Computed values

malayaite (CaSnSiO₅)
functional: optB86b-vdW
ΔE_f: -2.67 eV/atom

β-gallium monosulfide (space group P6₃/mmc, no. 194)
functional: HSEsol
ε_inf: 5.48
experiment: electronic permittivity = 6.7 (hexagonal, in the basal plane)

zinc potassium cyanide (space group Fd3̄m, no. 227)
functional: RPBE
unit-cell parameter a: 12.997 Å
experiment: a = 12.54 Å (spinel)

silver orthovanadate (space group C2/c, no. 15)
functional: SCAN
computed direct band gap: 1.41 eV

lacunar spinel GaNb₄S₈
functional: r2SCAN0
spin contribution to the Nb magnetic moment: 0.78 Bohr magnetons

ordered Ba₀.₅Sr₀.₅TiO₃ (space group Fm3̄m, no. 225)
functional: r2SCAN
unit-cell parameter a: 7.905 Å

tetragonal lanthanum carbide
functional: HSE06
ΔE_f: -0.22 eV/atom
experiment: formation enthalpy = -17 kcal/mol (298 K)

L12 Pd₃Pb
functional: optB86b-vdW
V/N: 16.9 Å3/atom
experiment: volume = 16.16 Å³/atom (diffraction)

ThOSe (space group P4/nmm)
functional: PBEsol
ΔE_f: -2.97 eV/atom

rock-salt rubidium chloride (space group Fm3̄m, no. 225), after r2SCAN+rVV10 structural relaxation
functional: CAM-B3LYP
computed direct band gap: 9.20 eV
experiment: band gap = 8.2 eV (NaCl type)

monticellite (calcium magnesium orthosilicate) (space group Pnma, no. 62)
functional: r2SCAN+rVV10
stiffness matrix element C33: 237 GPa
stiffness matrix element C44: 65.6 GPa
stiffness matrix element C66: 52.2 GPa

VCo₃ (space group P6₃/mmc, no. 194)
functional: BLYP
V/N: 11.3 Å3/atom
experiment: VCo3 (P6/mmm): volume = 11.21 Å³/atom (diffraction)

Sc3CrO6 (space group R-3)
functional: BEEF-vdW
net magnetization: 0.30 μ_B/atom

hexagonal trisodium antimonide (space group P6₃/mmc, no. 194)
functional: HSE06+D3
computed electronic band gap: 1.29 eV
experiment: band gap = 1.1 eV (α)

tetragonal titanium dodecaberyllide
functional: MS2
net magnetization: 0.00 μ_B/atom

Fe3Al2Si3O12 (space group Ia-3d)
functional: B3LYP
bulk modulus B: 165 GPa
experiment: bulk modulus = 180 GPa (almandite (garnet), 298 K, isothermal, K' fixed at 4.0, X-ray diffraction)